Calculated properties

Crystal  Space group  Case  measured  Functional  V/N [Å³/atom]
ScInAl$_2$N$_4$  P$\bar{4}$m2, no. 115  biaxial ε$_∥$ = +2.4%, (001) plane  -  vdW-DF-cx  13
zircon-type ScVO$_4$  I4$_1$/amd, no. 141  -  volume = 11.72 Å³/atom (diffraction)  AM05  12
Al$_4$CN$_2$O  I$\bar{4}$2m, no. 121  -  -  PET-OMAD-S (machine-learned potential)  11
Zn$_2$HfSnO$_6$  P2$_1$/c, no. 14  -  -  r²SCAN  11
TaRh2Cu  P4/mmm  -  -  LDA  14
vacancy-ordered double perovskite Rb2ZrCl6  Fm-3m  -  volume = 29.29 Å³/atom (diffraction)  r2SCAN+rVV10  28
BaSrCdAs2  Cmc21  -  -  PET-OMAD-S (machine-learned potential)  30
InAlB$_2$P$_4$  Pmm2, no. 25  pressure: 7.5 GPa  -  HSE  16
Mg$_2$CdS$_2$Se  Cmc2$_1$, no. 36  -  -  AM05  25
Mo$_3$S$_3$Se$_2$Te  P3m1, no. 156  -  -  rVV10  21
BaMgAu  P4/nmm, no. 129  -  -  GGA-PBEsol  29
TiIrCoAl  F$\bar{4}$3m, no. 216  pressure: 16 GPa  -  WC  12